{"compound": "Ni₂Mo₃O₈", "space_group": "P6₃mc", "method": "HSE", "calculated E_g (direct) [eV]": 2.86, "ρ [g/cm^3]": 6.30}
{"compound": "La2Ga6Al", "space_group": "C2/m", "system": "no spin", "method": "r²SCAN", "V/N [Å³/atom]": 20.6}
{"compound": "Ba₈HgNi₇F₃₂", "space_group": "P1", "method": "r²SCANh", "r²SCANh bandgap E_g [eV]": 4.27}
{"compound": "Co2FeGa", "space_group": "Fm-3m", "method": "r²SCAN", "maximum on-site magnetic moment [Bohr magnetons]": 2.95, "magnetisation μ_0M [T]": 1.32, "modulus of the electron spin polarization P(E_F) [%]": 6, "energy change from FM to the most stable non-FM ordering [meV per magnetic atom]": 149, "experimental value": "saturation moment per atom = 1.26 μB"}
{"compound": "perovskite DyGaO₃", "method": "HSE", "remark": "4f levels left out", "calculated E_g (direct) [eV]": 5.83}
{"compound": "La₂O₂(SO₄)", "space_group": "C2/c", "method": "r²SCAN+rVV10", "shear modulus of elasticity [GPa]": 44, "Young's modulus [GPa]": 117}
{"compound": "Zr₂Ga₃", "space_group": "Fdd2", "method": "r²SCAN+rVV10", "enthalpy of formation [eV per atom]": -0.71}
{"compound": "Al₁₆Ti₇OsO₄₀", "space_group": "Fmm2", "method": "r²SCAN", "enthalpy of formation [eV per atom]": -3.16}
{"compound": "B2 PdAl", "space_group": "Pm-3m", "system": "(110) face", "method": "r²SCAN", "r2SCAN E_ad(CO) [eV]": -0.49}
{"compound": "Ac₅Pt₂O₁₂", "space_group": "C2/m", "method": "r²SCAN", "net spin moment [μB/atom]": 0.05}
{"compound": "LiMg₆CrO₈", "space_group": "P4/mmm", "method": "HSE", "calculated band gap E_g [eV]": 4.18}
{"compound": "Ba₂Ge₂Se₅", "space_group": "Pnma", "method": "r²SCAN", "bulk modulus B [GPa]": 26}